First-principles data

HfSe2, sheet, -0.5% biaxial strain in its plane; revPBE; theoretical energy band gap: 0.87 eV
MgZnSi2As4 (I-4), -3.6% uniaxial strain along [110], other dimensions held; HSE06@PBE; theoretical energy band gap: 1.71 eV
BaZrS3 (P63/mmc); HSE03; theoretical energy band gap: 0.26 eV [experiment: BaZrS3 (distorted perovskite, Pnma): band gap = 1.83 eV (powder, diffuse reflectance and transmittance)]
Cd₄S₂TeSe (Pmm2), ordered, space group Pm, 62% unlike pairs; PBE0@PBE; theoretical energy band gap: 1.89 eV
AuPb₄ (Ccce), sheared by +3.6% between the [100] and [001] axes; DFT-PBE; theoretical energy band gap: 0.00 eV
Ba₂YCu₅S₆ (C2/m); DFT-HSE06; theoretical energy band gap: 1.91 eV
LuFe₆Ge₃Si₃ (P6̄m2), under uniaxial strain of +2.4% in the [0001] direction; LDA (VWN); theoretical energy band gap: 0.00 eV
B1 calcium monotelluride; GW (G0W0@PBE); theoretical energy band gap: 2.81 eV [experiment: optical gap = 4.1 eV]
PIN (Amm2), (100) plane strained biaxially by +2%; revPBE; theoretical energy band gap: 2.60 eV
In₅PAs₄ (I4̄), under uniaxial strain of -2% in the [100] direction; DFT-PBE; theoretical energy band gap: 0.00 eV
BaSrPb₂O₆ (Imm2); WC; theoretical energy band gap: 0.30 eV
Sr2ZrSnO6 (I4/m), +2.25% biaxial strain in the (001) plane; PBE0@PBE; theoretical energy band gap: 6.48 eV
GeSi₅ (C2/m), -4.5% strain along [010], no Poisson relaxation; r²SCAN0; theoretical energy band gap: 1.18 eV
TiIrSi2 (P21/m), +2.25% uniaxial strain along [001]; TPSS; theoretical energy band gap: 0.00 eV
BaTi2NbO6 (R32), at 6 GPa; DFT-PBE; theoretical energy band gap: 0.00 eV
SnSe2O6 (Pa-3), +1.5% uniaxial strain along [001], other dimensions held; HSE06@PBE (remark: doubtful: the step to a band edge, which was taken from another method's bands, may not hold here); theoretical energy band gap: 4.61 eV